First-principles data

According to MACE-MPA-0 (machine-learned potential), ordered In0.5Sc0.25Al0.25N (I-4) (remark: without LO-TO splitting) has a highest Γ-point phonon frequency of 626 cm-1.
According to SevenNet-l3i5+D3(BJ) (machine-learned potential), ordered GaTe0.25Se0.75 (P3m1) (uniaxial [11-20] strain of +2.4%, laterally clamped) (remark: without LO-TO splitting) has a highest Γ-point phonon frequency of 268 cm-1.
According to SevenNet-l3i5 (machine-learned potential), thallium bismuth telluride (R-3m) (remark: without LO-TO splitting) has a highest Γ-point phonon frequency of 106 cm-1.
At the PET-MAD-S 1.6 (machine-learned potential) level, In3Al3As2Sb4 (P3m1) (remark: without LO-TO splitting) shows a highest Γ-point phonon frequency of 354 cm-1.
At the CHGNet 0.3.0 (machine-learned potential) level, zinc blende boron nitride ((001) biaxial strain, ε = -1%) (remark: without LO-TO splitting) shows a highest Γ-point phonon frequency of 798 cm-1. Experimentally, unstrained BN (zinc blende (cubic), F-43m) has a highest zone-centre phonon of 1056 cm⁻¹ (Raman scattering).
According to PET-OMat-S (machine-learned potential), ordered Hg0.5Zn0.5O (R3m) (remark: without LO-TO splitting) has a highest Γ-point phonon frequency of 541 cm-1.
According to PBEsol, an atomically thin sheet of ordered Zr0.5Ti0.5Te2 (remark: without LO-TO splitting) has a highest Γ-point phonon frequency of 248 cm-1.
According to rVV10, GeBi2Sb2Te7 (P3m1) (remark: without LO-TO splitting) has a highest Γ-point phonon frequency of 154 cm-1.
According to PBE+D3(BJ), tetradymite-type Sb2SeTe2 (R-3m) (remark: without LO-TO splitting) has a highest Γ-point phonon frequency of 180 cm-1. In the lab, Sb2SeTe2 (R-3m) shows a highest zone-centre phonon of 168 cm⁻¹ (rhombohedral tetradymite-type, 300 K, polarised micro-Raman).
At the PBE level, Cs4BiNbBr12 (R-3m) (remark: without LO-TO splitting) shows a highest Γ-point phonon frequency of 247 cm-1.
According to PET-OMAD-S+D3(BJ) (machine-learned potential), disilicon dinitride oxide (Cmc21) ((010) biaxial strain, ε = -1.2%) (remark: without LO-TO splitting) has a highest Γ-point phonon frequency of 1066 cm-1.
According to PET-OMAD-S (machine-learned potential), tungsten triselenide (Pm-3m) (remark: without LO-TO splitting) has a highest Γ-point phonon frequency of 250 cm-1.
According to SevenNet-0 (machine-learned potential), Ag2Li2OI2 (I4/mmm) (remark: without LO-TO splitting) has a highest Γ-point phonon frequency of 463 cm-1.
At the PET-OMat-S (machine-learned potential) level, ScAlN2 (P4/mmm) (remark: without LO-TO splitting) shows a highest Γ-point phonon frequency of 630 cm-1.
According to r2SCAN+D4, rock salt silver chloride (Fm-3m) (uniaxial [001] strain of +3%, laterally clamped) (remark: without LO-TO splitting) has a highest Γ-point phonon frequency of 122 cm-1. As measured, unstrained AgCl (Fm-3m) has a highest zone-centre phonon of 105 cm⁻¹ (290 K, far-infrared reflection).
At the MACE-MPA-0+D3(BJ) (machine-learned potential) level, ordered Bi2S1.5Te1.5 (P2/m) (remark: without LO-TO splitting) shows a highest Γ-point phonon frequency of 226 cm-1.